Computed values

* CsCl-type LiPd, +2% biaxial (001) strain at constant perpendicular cell length: r2SCAN calculated band gap 0.00 eV
* AlGa₂N₃ (space group P3m1), +2% biaxial strain parallel to (0001): HSEsol calculated band gap 3.36 eV; vs measured: AlGa2N3 (alloy, P63mc): band gap 4.09 eV (film, photoluminescence peak)